Ru2AgGe (ruthenium silver germanide) (Amm2, #38); r2SCAN; atomic volume 14.6 Å³ per atom
IrCuSi2 (iridium copper silicide) (C2/m, #12); r2SCAN; atomic volume 15.1 Å³ per atom
intermetallic Mg2MnNi4Al (I4/mmm, #139); r2SCAN; atomic volume 12.7 Å³ per atom
Ba3Y8ZnO16 (barium yttrium zinc oxide) (P-4m2, #115); r2SCAN; atomic volume 16.8 Å³ per atom
Ni2SbP (P212121, #19); r2SCAN+rVV10; atomic volume 14.9 Å³ per atom
SnFeNiMgSe4 (Pm, #6); r2SCAN+rVV10; atomic volume 21.8 Å³ per atom
Cu12Fe17RuO40 (copper iron ruthenium oxide) (C2/m, #12); r2SCAN; atomic volume 10.5 Å³ per atom
Ti2AuGa (P4/mmm); r2SCAN; atomic volume 16.3 Å³ per atom
Fe3Sb2O7Br (R3m); r2SCAN+U+rVV10; atomic volume 14.7 Å³ per atom
BaLaCu2O4 (Pmma); PBE0; atomic volume 15.6 Å³ per atom
C20H18O2N4 (C2/m, #12); HSE06+D3; atomic volume 9.9 Å³ per atom
Cs2Rb6AuTl6In5 (R-3); r2SCAN+rVV10; atomic volume 40.1 Å³ per atom
Sc3S4 (Fd-3m); r2SCAN; atomic volume 22.0 Å³ per atom
Mo2Fe2GeSi (Pmc21); r2SCAN; atomic volume 13.5 Å³ per atom
Ga2AlB3 (gallium aluminum boride) (P21/m, #11); r2SCAN; atomic volume 11.7 Å³ per atom
In2NbO3 (indium niobium oxide) (P-1, #2); r2SCAN; atomic volume 16.1 Å³ per atom
MgWN2 (magnesium tungsten nitride) (R3m, #160); r2SCAN; atomic volume 9.7 Å³ per atom
intermetallic CsAu (P63/mmc, #194); r2SCAN; atomic volume 59.9 Å³ per atom; vs experiment: CsAu (Pm-3m): volume 38.60 Å³/atom (293 K, diffraction)
SrCsBSe3 (P213, #198), without spin polarization; r2SCAN+rVV10; atomic volume 36.5 Å³ per atom
TiMnRuGe (titanium manganese ruthenium germanide) (I-4m2, #119); r2SCAN; atomic volume 14.0 Å³ per atom
RbNdTa2O6 (P-1); r2SCAN; atomic volume 16.6 Å³ per atom
VCdCaO3Te (P21, #4); r2SCAN; atomic volume 20.6 Å³ per atom
TiNiAs2 (P-3m1); r2SCAN+rVV10; atomic volume 15.4 Å³ per atom
SbAs (C2/m, #12); r2SCAN+rVV10; atomic volume 27.4 Å³ per atom; vs experiment: SbAs (R-3m): volume 25.35 Å³/atom (diffraction)